DFT results

Compound; Symmetry; System; Theory; Remark; Result; measured
In3Ga3N4Sb2; P3m1; -; PBEsol; -; D(E) averaged from about 0.4 eV below to about 0.4 eV above E_F 0.250 states/eV per atom; -
hexagonal BaAlBO3F2; P-62c; -; PBEsol; doubtful; directionally averaged hole effective mass (harmonic mean) 4.375 m0; -
tetragonal cesium mercury oxide Cs2HgO2; I4/mmm; biaxially strained by -1% in the (001) plane; PBEsol; -; "E(ε) − E(0) 0.560 meV/atom; mean in-plane stress σ_∥ (positive = tensile) -0.322 GPa"; -
orthorhombic Pd-Au-In-Sn compound Pd2Au2In3Sn; Amm2; under uniaxial strain of +2.4% in the [001] direction; PBEsol; -; mean atomic volume 19.6 Å^3/atom; -
trigonal ZrSnSSe3; P3m1; biaxially strained by +1% in the (0001) plane; CHGNet 0.3.0+D3(BJ) (machine-learned potential); -; mean atomic volume 24.0 Å^3/atom; -
tetragonal Mn-Co-Pt compound Mn5Co3Pt2; P4/mmm; -; PBE; -; "ρ 10.77 g/cm3; average nearest-neighbor distance 2.546 Å; a-axis lattice constant 2.864 Å; unit-cell edge length c 15.81 Å; average first-shell bond length around the Mn site 2.650 Å"; -
orthorhombic Gd-Ru-Al compound GdRu2Al10; Cmcm; -; PBE+U; -; mean atomic volume 16.5 Å^3/atom; -
hexagonal Hf-Li-Ga compound HfLiGa; P-6m2; -; PET-OMAD-S (machine-learned potential); -; "single-crystal elastic constant C44 48.74 GPa; highest Γ-point phonon frequency of the simulation cell 483.0 cm⁻¹; Voigt-Reuss-Hill Poisson ratio ν_VRH 0.248; polycrystalline longitudinal sound velocity 4.172 km/s; aggregate shear-wave velocity V_S 2.415 km/s; Θ_D (elastic) 313.9 K"; -
Sn4S5Se3; Cm; -; MACE-MPA-0+D3(BJ) (machine-learned potential); without LO-TO splitting; highest-frequency Γ mode without LO–TO splitting 322 cm⁻¹; -
GaHfAs2F; P-6m2; -; r2SCAN+rVV10; -; mean atomic volume 20.2 Å^3/atom; -
cubic Na2TaSbO6; Fm-3m; at 12 GPa; PBEsol; -; "a-axis lattice constant 7.725 Å; ρ 6.408 g/cm3; average nearest-neighbor distance 2.090 Å; average distance from the Sb site to its 6 nearest neighbors 1.929 Å"; -
monoclinic In8Te3Se3S2; Pm; biaxially strained by +1% in the (001) plane; PBE+D3(BJ); -; "E(ε) − E(0) 1.284 meV/atom; mean in-plane stress σ_∥ (positive = tensile) 0.631 GPa"; -
rhombohedral strontium indium titanium oxide SrIn2TiO6; R32; cell parameters taken from SrLa2TiO6; PBEsol; -; theoretical band gap E_g 1.05 eV; -
PdCoNi2; F-43m; -; PBE; -; "D(E) averaged from about 0.2 eV below to about 0.2 eV above E_F 1.254 states/eV per atom; mean carrier speed at the Fermi energy 2.319 10⁵ m/s; spin polarization around the Fermi energy -75.68 %; maximum local spin moment 2.004 Bohr magnetons"; -
trigonal Sc2Ge2O5; P-3m1; -; PBE; doubtful; directionally averaged hole effective mass (harmonic mean) 1.861 m0; -
tetragonal indium aluminum phosphide In2Al5P7; I-4m2; -; PBEsol; -; "ρ 3.169 g/cm3; average nearest-neighbor distance 2.398 Å; a-axis lattice constant 3.949 Å; unit-cell edge length c 39.05 Å; average distance from the P site to its 4 nearest neighbors 2.419 Å"; -
orthorhombic strontium zirconium hafnium oxide Sr2ZrHfO6; Amm2; -; PBE; -; enthalpy of formation -3.33 eV/atom; -
tetragonal tin zinc arsenide Sn3Zn3As4; P-42m; -; PET-OMat-S (machine-learned potential); -; mean atomic volume 26.4 Å^3/atom; -
trigonal ordered Ge1.5Si0.5C; P3m1; -; r2SCAN+rVV10; -; mean atomic volume 15.3 Å^3/atom; -
1T-titanium diselenide; -; -; HSEsol; -; theoretical band gap E_g 0.00 eV; band gap 0.08 eV (1T, normal state (1x1x1), 300 K, ARPES)
vacancy-ordered double perovskite Cs2PdI6; -; -; B3LYP; -; theoretical minimum direct energy gap 0.980 eV; -
HfTaC2; R-3m; -; TPSS; -; mean atomic volume 11.8 Å^3/atom; -
rhombohedral aluminum gallium oxide AlGaO3; R-3; biaxially strained by +3% in the (0001) plane; LDA; -; electron effective mass 0.30 m0; -
rhombohedral indium copper bismuth antimonide InCu2BiSb2; R3m; -; PBE; -; mean atomic volume 24.3 Å^3/atom; -